Simulation summary

Experimentally, NaMgAs (P4/nmm) has a volume of 23.26 Å³/atom (diffraction). With DFT (PBEsol), we obtain for NaMgAs (space group P4/nmm, #129) an average volume per atom of 22.8 Å³/atom.
Experimentally, NbNi3 (Pmmn) has a volume of 12.44 Å³/atom (diffraction). Calculations on NbNi3 (space group Pmmn) with DFT (r2SCAN) yield an average volume per atom of 12.1 Å³/atom.
Experiment gives PbSe (Fm-3m) a volume of 28.71 Å³/atom (diffraction). Calculations on lead monoselenide (space group F-43m, #216) with DFT (LDA) yield an average volume per atom of 37.6 Å³/atom.
As measured, unstrained P3N5 (Imm2) has a volume of 9.25 Å³/atom (diffraction). Calculations on gamma-phosphorus(V) nitride (space group Imm2, #44) (under biaxial strain of -3.6% in the (001) plane) with rSCAN yield an average volume per atom of 8.7 Å³/atom.
Measurements on GaN (P63mc) find a volume of 11.52 Å³/atom (diffraction). With revTPSS, we obtain for zinc-blende gallium mononitride an average volume per atom of 11.6 Å³/atom.
Experiment gives unstrained AgBr (Fm-3m) a volume of 24.04 Å³/atom (diffraction). With DFT (PBEsol), we obtain for rock-salt AgBr (space group Fm-3m) (+0.5% biaxial strain in the (111) plane) an average volume per atom of 22.9 Å³/atom.
With DFT (PBEsol), we obtain for AsGa2AlP4 (space group P-4m2, #115) an average volume per atom of 21.2 Å³/atom.
Calculations on TiPtSe2Te2 (space group P-3m1, #164) with rev-vdW-DF2 yield an average volume per atom of 24.0 Å³/atom.
Experimentally, Mo3Pt (Pm-3n) has a volume of 15.50 Å³/atom (diffraction). With PW91, we obtain for Mo3Pt (space group Pm-3m, #221) an average volume per atom of 15.6 Å³/atom.
With PBE+U, we obtain for RbLi2FeO3 (space group Cmcm, #63) an average volume per atom of 13.1 Å³/atom.
With PBE+D3(BJ), we obtain for VHfTaSe6 (space group P3m1) an average volume per atom of 21.4 Å³/atom.
With DFT (PBEsol), we obtain for InAl2As3 (space group P3m1, #156) (under biaxial strain of -1% in the (0001) plane) an average volume per atom of 24.2 Å³/atom.
With PET-MAD-S 1.6 (machine-learned potential), we obtain for Cu2HgSiSe4 (space group I-4, #82) an average volume per atom of 22.7 Å³/atom.
Calculations on CrNbCN (space group P4/mmm, #123) with MACE-MPA-0 (machine-learned potential) (remark: not the ground state) yield an average volume per atom of 10.0 Å³/atom.
Calculations on Mg4VN4 (space group P-43m, #215) (under biaxial strain of -1.2% in the (110) plane) with DFT (PBEsol) yield an average volume per atom of 11.9 Å³/atom.
Experimentally, LiNbO3 (R-3c) at ambient pressure has a volume of 10.29 Å³/atom (diffraction). Calculations on paraelectric LiNbO3 (space group R-3c) (at 5 GPa) with PET-OMat-S (machine-learned potential) yield an average volume per atom of 10.7 Å³/atom.
In the lab, InN (P63mc) shows a volume of 15.39 Å³/atom (diffraction). With PET-OMAD-S (machine-learned potential), we obtain for indium mononitride an average volume per atom of 15.5 Å³/atom.
In experiments on HfO2 (Fm-3m), the volume is 11.15 Å³/atom (diffraction). Calculations on c-hafnium(IV) oxide with DFT (LDA) yield an average volume per atom of 10.4 Å³/atom.
With vdW-DF-C09, we obtain for Mn3Fe3Sn2 (space group P-6m2, #187) an average volume per atom of 13.3 Å³/atom.
Calculations on SnSiO4 (space group F222, #22) with DFT (PBE) yield an average volume per atom of 17.8 Å³/atom.
Calculations on Rb2Ca2AsSb (space group P4mm, #99) (under biaxial strain of +1% in the (001) plane) with DFT (LDA) yield an average volume per atom of 35.8 Å³/atom.
With revPBE, we obtain for ZrTi2NiSi4 (space group Pm, #6) an average volume per atom of 15.9 Å³/atom.
Experimentally, unstrained NaS (R-3m) has a volume of 26.23 Å³/atom (diffraction). With DFT (PBE), we obtain for α-disodium disulfide (under biaxial strain of +2% in the (0001) plane) an average volume per atom of 23.6 Å³/atom.
When unstrained GaS (P63/mmc) is measured, the volume is 21.57 Å³/atom (diffraction). Calculations on beta-gallium monosulfide (space group P63/mmc, #194) (+0.75% uniaxial strain parallel to [1-100]) with PET-OMAD-S+D3(BJ) (machine-learned potential) yield an average volume per atom of 20.3 Å³/atom.
When NbN (Fm-3m) is measured, the volume is 10.57 Å³/atom (diffraction). With MACE-MPA-0 (machine-learned potential), we obtain for δ-niobium(III) nitride an average volume per atom of 11.0 Å³/atom.
Calculations on EuCu (space group Pm-3m, #221) with PET-OMat-S (machine-learned potential) yield an average volume per atom of 24.1 Å³/atom.
With PET-OMAD-S (machine-learned potential), we obtain for PbMgCdSn2S5 (space group I4mm, #107) an average volume per atom of 22.2 Å³/atom.
With DFT (PBEsol), we obtain for HfZr3O8 (space group C2/m, #12) (-3% uniaxial strain parallel to [010]) an average volume per atom of 12.5 Å³/atom.
Experimentally, SrS (Fm-3m) has a volume of 27.26 Å³/atom (diffraction). Calculations on rock-salt strontium monosulfide (space group Fm-3m, #225) with DFT (PBE) yield an average volume per atom of 28.0 Å³/atom.
Calculations on aluminum orthoniobate (space group P-421m, #113) with DFT (PBEsol) yield an average volume per atom of 10.5 Å³/atom.
With DFT (PBEsol), we obtain for InAuSb2 (space group P3m1, #156) an average volume per atom of 30.8 Å³/atom.
Calculations on half-Heusler LiZnAs (space group F-43m) with MACE-MPA-0 (machine-learned potential) yield an average volume per atom of 17.9 Å³/atom.